Calculated properties

Task: estimate the HSE06+D3(BJ) result for HfZrSe2Te2 [P-3m1, trigonal].
Answer: theoretical band gap 0.0 eV

Task: estimate the M08-SO result for Hg4Zn4SeSTe6 [P1, triclinic] (+3.6% equibiaxial strain in (001)).
Answer: theoretical band gap 1.9 eV

Q: What does TM give for Hf6NO [R-3, rhombohedral] (P = 1.5 GPa)?
A: The theoretical band gap is 0.0 eV.

Task: estimate the HSE result for SrNi2P2 [I4/mmm, tetragonal] (+1.2% equibiaxial strain in (110)).
Answer: theoretical band gap 0.0 eV
When unstrained SrNi2P2 (Immm) is measured, the band gap is 0 eV (a metal, no gap).

Q: What does PBEsol+DMFT give for RbCoGaF6 [P312]?
A: The theoretical band gap is 5.4 eV.

Task: estimate the r2SCAN0 result for InAl3P4 [Amm2, orthorhombic].
Answer: theoretical band gap 2.9 eV

Task: estimate the HSE result for Sr2TaNO3 [Immm] (+3% biaxial strain in the (001) plane).
Answer: theoretical band gap 1.8 eV

Task: estimate the B1WC result for BaCa3S4 [Cmmm, orthorhombic] (Imma ordered phase).
Answer: theoretical band gap 3.2 eV